First-principles data

GW (G₀W₀@PBE) run on trigonal GaAl2As3 (P3m1), (0001)-plane biaxial strain: +1.5% finished: calculated direct band gap = 1.534 eV
MACE-MPA-0+D3(BJ) (machine-learned potential) run on orthorhombic ordered Sr0.5Ca0.5TiO3 (Cmmm) finished: formation energy from the elements = -3.37 eV/atom
TPSS run on beta-NaS (P6_3/mmc), (0001) biaxial strain, ε∥ = +1%, ε⊥ = 0 finished: calculated Eg = 1.55 eV
GGA-PBEsol run on RuGe (Pm-3m) finished: Voigt–Reuss–Hill shear modulus = 83.53 GPa, Young's modulus (Voigt–Reuss–Hill average) = 224.2 GPa, second-order elastic constant C11 = 434.2 GPa, second-order elastic constant C12 = 137.5 GPa, second-order elastic constant C44 = 55.73 GPa, Voigt-Reuss-Hill Poisson ratio ν_VRH = 0.342
GGA-PBEsol run on monoclinic ordered Ga0.25Sc0.75N (Pm) finished: mean Sc-site bond distance (CN = 4) = 2.133 Å
GGA-PBEsol run on rhombohedral ordered Mg0.5Zn0.5Sn0.5Ge0.5O3 (R3), at p = 6 GPa finished: mean atomic volume = 10.3 Å³/atom
r2SCAN meta-GGA run on tetragonal AuIn3 (P4/mmm) finished: density of states N(E) averaged over approximately EF ± 0.2 eV = 0.394 states/eV per atom, average band velocity magnitude at EF = 10.18 10⁵ m/s
PET-OMAD-S+D3(BJ) (machine-learned potential) run on tetragonal YSc2InN4 (I-4m2), (001) biaxial strain, ε∥ = +2%, ε⊥ = 0 finished: strain energy = 12.74 meV per atom, avg. in-plane stress (+ = tension) = 8.009 GPa
GGA-PBEsol run on rhombohedral PbCaF4 (R-3m) finished: wavenumber of the lowest-lying optical phonon at the Brillouin zone centre (negative if imaginary) = 86.22 cm^-1, mean clamped-ion dielectric constant = 2.895, isotropically averaged refractive index n(λ → ∞) = 1.701, birefringence n∥ − n⊥ relative to the optic axis = -0.006
RPBE run on CsCl-type NiAl, fixed RuAl cell finished: magnetic moment = 0.00 μ_B/atom
GGA-PBEsol run on TiAl3-type TaGa3, at p = 6 GPa finished: mean atomic volume = 14.9 Å³/atom [experiment: TaGa3 (I4/mmm) at ambient pressure: volume = 16.05 Å³/atom (diffraction)]
MACE-MPA-0+D3(BJ) (machine-learned potential) run on tetragonal Ba2YNbO6 (P4/mmm) finished: bulk modulus B = 132 GPa
PET-OMAD-S (machine-learned potential) run on rhombohedral VTiCN (R3m) finished: mean atomic volume = 9.1 Å³/atom
r2SCAN0 run on monoclinic RbMg4ScAs4 (P2/m) finished: calculated Eg = 2.04 eV
PBE+D3(BJ) run on hexagonal WSeTe (P-6m2), (0001)-plane biaxial strain: +0.75% finished: wavenumber of the lowest-lying optical phonon at the Brillouin zone centre (negative if imaginary) = 26.96 cm^-1
MACE-MPA-0+D3(BJ) (machine-learned potential) run on trigonal ScGaS3 (P3m1), at p = 1 GPa finished: mean atomic volume = 20.5 Å³/atom
r2SCAN meta-GGA run on orthorhombic MnNiSiO4 (Pnma) finished: maximum local spin moment = 4.540 μB
PET-OMat-S (machine-learned potential) run on rhombohedral SrZrPd2As2 (R3m) finished: Voigt–Reuss–Hill shear modulus = 23.45 GPa, Young's modulus (Voigt–Reuss–Hill average) = 63.47 GPa, second-order elastic constant C11 = 132.2 GPa, second-order elastic constant C12 = 60.03 GPa, second-order elastic constant C13 = 48.10 GPa, second-order elastic constant C33 = 89.28 GPa
HSE03 run on CuMnO2 (P-1), at 4.5 GPa finished: magnetic moment = 0.00 μ_B/atom
r2SCAN meta-GGA run on Be2Ir4GaAl (R-3m), -0.8% biaxial strain in the (0001) plane finished: strain component in the direction normal to (0001) = 0.735 %
MACE-MPA-0 (machine-learned potential) run on zeta′-Au5Sn, -2% [11-20] uniaxial strain finished: mean atomic volume = 19.0 Å³/atom [experiment: unstrained Au5Sn (R32): volume = 17.88 Å³/atom (diffraction)]
GGA-PBEsol run on Bi2SeTe2, two-dimensional structure finished: calculated Eg = 0.82 eV
GGA-PBE run on hexagonal HfTiMn3Fe (P6_3/mmc) finished: magnetic moment = 0.00 μ_B/atom
GGA-PBE run on orthorhombic In2Te3 (Imm2), +3% [001] uniaxial strain finished: a = 4.442 Å, length of lattice vector b = 13.32 Å, c lattice constant = 6.578 Å, mass density = 5.225 g/cc, ⟨dNN⟩ = 2.809 Å, minimum first-shell coordination distance d_min of Te = 2.767 Å [experiment: unstrained In2Te3 (F-43m): density = 5.798 g/cm³ (X-ray)]